First-principles data

r²SCAN gives Au6CuInSn8 (space group P-3m1, No. 164) a lattice parameter along the a axis of 4.269 Å and a lattice constant c of 23.86 Å.
PBEsol predicts that an Au-for-Pd substitution in F5PdSr (space group C2/c, No. 15) (16.7% Au-doped) has a lattice parameter along the a axis of 9.539 Å, a b-axis length of 6.586 Å, a lattice constant c of 8.463 Å, an average distance from the impurity site to the 6 nearest atoms of 2.134 Å and a ΔV_atom/V_atom of 1.879 %.
r²SCAN gives an O-for-N substitution (site 2 of 4) in Al6HfMgN8 (space group C2/m, No. 12) (1/16 substitution) a lattice parameter along the a axis of 19.33 Å, a b-axis length of 2.916 Å, a lattice constant c of 5.071 Å, an average distance from the impurity site to the 6 nearest atoms of 2.122 Å and a ΔV_atom/V_atom of -0.066 %.
r²SCAN gives Al3Ru4W (space group I4/mmm, No. 139) a lattice parameter along the a axis of 4.263 Å, a lattice constant c of 12.03 Å, a crystallographic density Dx of 10.16 g/cm^3, an average nearest-neighbour interatomic distance of 2.594 Å and a minimum distance between any two atoms of 2.588 Å.
r²SCAN gives Ag6SnZn6 (space group C2/m, No. 12) a lattice parameter along the a axis of 10.79 Å, a b-axis length of 8.857 Å and a lattice constant c of 5.130 Å.
r²SCAN gives an O-for-P substitution (site 4 of 5) in AlAsGa5P5 (space group P1, No. 1) (1/10 substitution) a lattice parameter along the a axis of 3.820 Å, a b-axis length of 6.874 Å, a lattice constant c of 10.07 Å, an average distance from the impurity site to the 4 nearest atoms of 2.220 Å and a ΔV_atom/V_atom of -2.106 %.
r²SCAN+D3(BJ) gives Bi substituting for Sn in HfSnPt2S8 (space group Cm) (1 in 4) a lattice parameter along the a axis of 23.41 Å, a b-axis length of 3.604 Å, a lattice constant c of 6.126 Å, an average distance from the impurity site to the 6 nearest atoms of 2.669 Å and a ΔV_atom/V_atom of 0.632 %.
r²SCAN gives Sb substituting for Te (site 4 of 6) in Cd6HgSeTe6 (space group R3m) (1 in 18) a lattice parameter along the a axis of 4.588 Å, a lattice constant c of 78.93 Å, an average distance from the impurity site to the 4 nearest atoms of 2.749 Å and a ΔV_atom/V_atom of -0.169 %.
PBEsol predicts that Cu2HoSi2 (space group I4/mmm, No. 139) has a lattice parameter along the a axis of 3.923 Å and a lattice constant c of 9.882 Å. In the lab, it shows a = 3.952, c = 9.971 Å (293 K, neutron powder diffraction).
r²SCAN predicts that CFeHfRu2 (space group C2/m, No. 12) has a lattice parameter along the a axis of 5.732 Å, a b-axis length of 5.731 Å, a lattice constant c of 3.836 Å, a crystallographic density Dx of 11.82 g/cm^3, an average nearest-neighbour interatomic distance of 2.136 Å and a mean bond length at the Hf site for 12-fold coordination of 2.815 Å.
r²SCAN predicts that a Hf-for-Y substitution in MgP3Rh4Y2 (space group C222, No. 21) (1/6 substitution) has a lattice parameter along the a axis of 5.495 Å, a b-axis length of 5.497 Å, a lattice constant c of 10.74 Å, an average distance from the impurity site to the 16 nearest atoms of 3.122 Å and a ΔV_atom/V_atom of -0.964 %.
r²SCAN gives a Ni-for-Ru substitution in FeMgP2Ru (space group I-4m2, No. 119) (1/5 substitution) a lattice parameter along the a axis of 3.880 Å, a lattice constant c of 9.048 Å, an average distance from the impurity site to the 4 nearest atoms of 2.230 Å and a ΔV_atom/V_atom of -1.461 %.
r²SCAN gives a Zr-for-vanadium substitution in C2MoTa2V (space group P3m1, No. 156) (1/4 substitution) a lattice parameter along the a axis of 3.071 Å, a lattice constant c of 9.632 Å, an average distance from the impurity site to the 3 nearest atoms of 2.219 Å and a ΔV_atom/V_atom of 2.878 %.
r²SCAN predicts that In substituting for Sn in Pd8AuSn2 (space group P-1) (1 in 6) has a lattice parameter along the a axis of 4.115 Å, a b-axis length of 6.477 Å, a lattice constant c of 7.342 Å, an average distance from the impurity site to the 12 nearest atoms of 2.858 Å and a ΔV_atom/V_atom of -0.166 %.
PBEsol predicts that IrSnU (space group P-62m, No. 189) has a lattice parameter along the a axis of 7.259 Å and a lattice constant c of 4.025 Å. As measured, it has a = 7.375, c = 4.01 Å (Fe2P type, X-ray diffraction).
HSE06 gives a S-for-Se substitution in wurtzite magnesium selenide (space group P63mc, No. 186) (4.17% S-doped) a lattice parameter along the a axis of 4.220 Å, a lattice constant c of 6.798 Å, an average distance from the impurity site to the 4 nearest atoms of 2.477 Å and a ΔV_atom/V_atom of -0.631 %.